Simulation summary

* MgCdAl4O8 [F-43m]: MACE-MPA-0 (machine-learned potential) speed of sound (longitudinal, polycrystalline) 7.992 km/s, polycrystalline transverse sound velocity 4.161 km/s, Debye characteristic temperature from elastic data 637.3 K
* FeSi [P213], on the lattice of OsSi: PET-OMat-S (machine-learned potential) speed of sound (longitudinal, polycrystalline) 4.487 km/s, polycrystalline transverse sound velocity 3.402 km/s, Debye characteristic temperature from elastic data 452.9 K; vs lab value: unstrained FeSi (epsilon, P213): Debye temperature = 494 K (from Mössbauer f-factor, 300-850 K, Mössbauer spectroscopy)
* Rh [Fm-3m]: SevenNet-0 (machine-learned potential) speed of sound (longitudinal, polycrystalline) 5.298 km/s, polycrystalline transverse sound velocity 2.287 km/s, Debye characteristic temperature from elastic data 317.3 K; vs lab value: longitudinal speed of sound = 6190 m/s, or 6.19 km/s (fcc, 293 K), transverse speed of sound = 3470 m/s, Debye temperature = 480 K (compiled low-temperature limit)
* ZnZrF6 [Fm-3m], on the lattice of NiZrF6: MACE-MPA-0 (machine-learned potential) speed of sound (longitudinal, polycrystalline) 6.479 km/s, polycrystalline transverse sound velocity 3.197 km/s, Debye characteristic temperature from elastic data 419.3 K
* cubic HfO2 [Fm-3m]: PET-MAD-S 1.6 (machine-learned potential) speed of sound (longitudinal, polycrystalline) 6.262 km/s, polycrystalline transverse sound velocity 3.288 km/s, Debye characteristic temperature from elastic data 496.0 K; vs lab value: HfO2 (P21/c): Debye temperature = 484 K (polycrystal, from elastic constants, from sonic-resonance elastic moduli)
* intermetallic TiTaRu2 [Fm-3m, No. 225]: PET-MAD-S 1.6 (machine-learned potential) speed of sound (longitudinal, polycrystalline) 4.897 km/s, polycrystalline transverse sound velocity 2.685 km/s, Debye characteristic temperature from elastic data 359.4 K
* Cu3TaSe4 [P-43m]: PET-OMAD-S (machine-learned potential) speed of sound (longitudinal, polycrystalline) 3.136 km/s, polycrystalline transverse sound velocity 1.815 km/s, Debye characteristic temperature from elastic data 214.4 K
* rock salt niobium carbide [Fm-3m, No. 225]: SevenNet-l3i5 (machine-learned potential) speed of sound (longitudinal, polycrystalline) 8.258 km/s, polycrystalline transverse sound velocity 4.681 km/s, Debye characteristic temperature from elastic data 687.9 K; vs lab value: Debye temperature = 790 K (calorimetric, T³ term of the low-temperature heat capacity)
* ruthenium dioxide [Pa-3, No. 205]: SevenNet-l3i5 (machine-learned potential) speed of sound (longitudinal, polycrystalline) 7.439 km/s, polycrystalline transverse sound velocity 3.511 km/s, Debye characteristic temperature from elastic data 549.8 K; vs lab value: RuO2 (P42/mnm): Debye temperature = 650 K (calorimetric, heat capacity at 0.54-10 K)
* RhCoCuAl [F-43m]: MACE-MPA-0 (machine-learned potential) speed of sound (longitudinal, polycrystalline) 5.655 km/s, polycrystalline transverse sound velocity 2.841 km/s, Debye characteristic temperature from elastic data 407.2 K
* titanium orthosilicate [F-43m, No. 216]: MACE-MPA-0 (machine-learned potential) speed of sound (longitudinal, polycrystalline) 8.711 km/s, polycrystalline transverse sound velocity 3.796 km/s, Debye characteristic temperature from elastic data 463.5 K
* L12-ordered AuFe3: EAM (force field) speed of sound (longitudinal, polycrystalline) 3.982 km/s, polycrystalline transverse sound velocity 1.868 km/s, Debye characteristic temperature from elastic data 266.7 K